Formula  Symmetry  System  Method  Remark  Calculated band gap [eV]  measured
Ga₂Hf₃  P4/mbm  +3% (001) biaxial strain, out-of-plane dimension fixed  HISS  -  0.00  -
C₁₆H₁₅  P1̄  at 1.5 GPa  rVV10  -  1.15  -
wurtzite beryllium monoxide  P6₃mc  under +3.6% shear between [112̄0] and [11̄00]  WC  -  7.23  unstrained BeO (P63mc): band gap 10.5 eV (300 K, average over anisotropy)
NbMnSr₂O₆  Fm3̄m  input cell with Fm-3m symmetry  AM05  -  0.00  -
Co₃FeSi₂  C2/m  C2/m-ordered, unlike-pair fraction 41%  HSE  -  0.00  -
InAl4AsPSb3  P1  P1 order with 80% unlike pairs  HSE  -  1.40  -
D88 Mn₅Ge₃  -  +2.4% (0001) biaxial strain, out-of-plane dimension fixed  GGA-PBEsol  -  0.00  unstrained Mn5Ge3 (P63/mcm): band gap 0 eV (metallic, no gap)
Sc₂Pb₂O₅  P4/mmm  -  HSE  -  1.75  -
AlAuMg₂Te₄  I4̄2m  -  HSE  -  2.06  -
Be₄Cd₂Se₃Te₃  P3m1  (0001) in-plane biaxial strain of +0.8%  HSE  -  1.35  -
Pd₂B  Pnnm  uniaxially strained by -1.6% along [010]  SCAN+rVV10  -  0.00  -
AlInIr₂Ti₂Mg₂  P4̄m2  +1% (001) biaxial strain, out-of-plane dimension fixed  WC  -  0.78  -
In₂Ag₆Au₃  C2/m  -  r2SCAN+rVV10  -  0.00  -
Al₃Ni₄  I4/mmm  -  PBEsol+DMFT  -  0.00  -
Pb₂In₂KCs  P4mm  -  HSEsol  -  0.00  -
Au5In  P2/m  -  BEEF-vdW  -  0.00  -
C₆H₇FO₃  P1  at 1 GPa  LDA  -  4.75  -
K2LiAgPbO4  Cm  -  MS2  -  0.45  -
Ba2CoNbO6  Fm-3m  -  GGA-PBEsol  doubtful: two programs disagree under PBEsol  0.49  -
CsK2AsO4  I-42m  -0.5% uniaxial strain along [110]  HSE  -  5.21  -
3R-copper indium oxide  -  uniaxially strained by -1% along [11̄00]  HSE  -  1.69  -
HfY₅N₆  C2/m  at 10 GPa  HSE12s  -  0.00  -
CuRuCaSi₂  C2  -  HSE  -  0.00  -
InCuBa₂O₃S  P4/nmm  -  HSE  -  1.71  -
Ca2SnO4  Pbam  -  PBEsol+D3(BJ)  -  2.82  band gap 5.05 eV
magnesium antimonate (MgSb₂O₆)  P3̄1m  -  evGW0@PBEsol  -  4.82  MgSb2O6 (P42/mnm): band gap 4.05 eV (powder, UV-vis diffuse reflectance)
ScTlCs₂Cl₆  P4/mmm  -  rev-vdW-DF2  -  0.00  -
SnTiCa₂PN₃  Pm  -  HSEsol  -  0.77  -
Zn2Sn2P3Sb  C2  -  r2SCAN0  -  1.81  -
C₈H₂₀Cu₂I₂N₄S₄  P1̄  at 0.5 GPa  HSE06+D3(BJ)  -  3.19  -
Mo₆NbTa₅  Immm  (100) in-plane biaxial strain of -3%  GGA-PBEsol  -  0.00  -
Cr₃Hf₄C₂N₅  R3m  -  GGA-PBEsol  -  0.00  -